First-principles data

formula & case & functional & result & experimental value \\
\hline
diamond cubic elemental tin & - & GGA-PBEsol & volume 35.0 Å³/atom & volume 34.19 Å³/atom (diffraction) \\
vacancy-ordered double perovskite rubidium hexabromopalladate(IV) & (110) surface plane, t_film = 14.6 Å & HSE & calculated electronic band gap 1.70 eV & - \\